Simulation summary

GaIn₃N₄ (space group #156) / PET-MAD-S 1.6 (machine-learned potential) / cell volume per atom 14.5 Å^3/atom
Se₂Sn₅Te₃ (space group #166) / GGA-PBEsol / calculated band-gap energy 0.00 eV
AlInO₆Sc₂ (space group #146) / SevenNet-0 (machine-learned potential) (remark: without LO-TO splitting) / highest phonon wavenumber at q = 0 (without LO–TO splitting) 633 cm^-1
MgO₂Zn (space group #156) / PBE+D2 / calculated band-gap energy 1.83 eV; vs measured: Mg0.5Zn0.5O (alloy): band gap = 4.5 eV (film)
B₆N₅P (space group #8), +2% biaxial strain in the (010) plane, other dimensions held / LDA / calculated band-gap energy 1.16 eV
AlAsInSb (space group #25), +3.6% uniaxial strain along [001] / GGA-PBEsol / maximum distance from In to its first-shell neighbors 2.790 Å / mean ε_trans -1.156 %
γ-tellurium dioxide, +2.4% uniaxial strain along [100] / GGA-PBE / lattice parameter a 4.584 Å / cell length b 5.106 Å / c 8.799 Å / density 5.147 g/cm3 / mean nearest-neighbor separation 1.898 Å / shortest Te–neighbor distance in the first coordination shell 1.882 Å; vs measured: TeO2 (P212121): a = 4.351, b = 4.898, c = 8.576 Å (diffraction, on the paper's own axes); unstrained TeO2 (tetragonal, P41212): density = 5.99 g/cm³ (298 K, X-ray density)
InB2N2P (space group Cm) / mBJ / calculated band-gap energy 1.26 eV